compound	space group	case	functional	remark	theoretical E_g [eV]	measured
ZrBaO3	No. 140	-	HSE06	-	4.73	ZrBaO3 (cubic perovskite, Pm-3m): band gap = 5.3 eV
Fe2Al3Ga	C2	+1% biaxial strain in the (001) plane, other dimensions held	HSE06	-	0.69	-
AlAgNiZr	No. 164	-	r2SCAN	-	0.00	-
BaSrCu4	Immm	-	HISS	-	0.00	-
D022 Al3Zr	No. 139	-	HSE06	-	0.00	Al3Zr (tetragonal, I4/mmm): band gap = 0 eV (a metal, no gap)
NaHS	No. 87	under biaxial strain of +1.2% in the (001) plane	PBEsol	-	2.79	-
VRb2Cl3F	No. 71	uniaxially strained by +2.4% along [001]	r²SCAN+D3(BJ)	not the ground state	1.30	-
CoN	F-43m	at 3 GPa	HISS	-	0.00	-
BaMnWO6	P312	-1% uniaxial strain along [11-20]	HSE06	-	3.75	-
PbHfSr4O8	No. 10	[001]–[010] shear strain: +6.75%	evGW0@PBEsol	-	3.25	-
ScAl2BN4	Pm	-	SCAN+rVV10	-	3.46	-
AgMgSbO4	I-4	-	HISS	-	3.66	-
V2AlZn2	P1	-	HISS	-	0.00	-
Au2CsPSe4	No. 23	at p = 1.5 GPa	HISS	-	2.35	-
VN2S6	No. 146	ε_biax = +2.25% in the (0001) plane, all other strains zero	vdW-DF-cx	-	0.00	-
TaAlPbSrO6	No. 216	-	DD-r²SCANH	-	5.25	-
Si3GeSn2	No. 119	under biaxial strain of +3% in the (001) plane	r²SCANh	-	0.43	-
SnCdCa	No. 186	fixed SrCdSn cell	PBEsol	-	0.00	-
Ru2Ni2Sr2Si3Ge	No. 5	under biaxial strain of +1.5% in the (001) plane	HSE12s+SOC	-	0.00	-
SrBaNaO6I	No. 146	-	LDA	-	2.24	-
vacancy-ordered double perovskite Cs2TeBr6	-	-	PBEsol	-	1.90	optical gap = 2.2 eV (optical)
In3ZnSc3Si2	No. 189	-	BEEF-vdW	-	0.00	-
Tl2HSBr	No. 11	uniaxially strained by +2% along [100]	RS-DDH	-	2.72	-
Fe5Ni	P4/mmm	+3% uniaxial strain along [001]	r2SCAN	not the ground state	0.00	-
α-WP2	-	-	HSE06	-	0.00	WP2 (Cmc21): band gap = 0 eV (a metal, no gap)
Mg3Zn2S3Se2	R3m	-	LDA	-	1.85	-
Hg3BeS4	No. 121	under biaxial strain of -1% in the (001) plane	HSE06	-	1.39	-
In2NaI3	No. 71	ε_biax = -4.5% in the (010) plane, all other strains zero	PBE0+SOC	-	2.31	-
PdNaCsO2	No. 12	-	HISS	-	2.90	-
BiBaLi	No. 194	fixed LiBaSb cell	GW (G0W0@HSE06)	-	1.35	-
Zn2Au8ScHf	No. 2	-	vdW-DF-cx	-	0.00	-
SnSb3	Pmm2	-	HSE06	-	0.00	-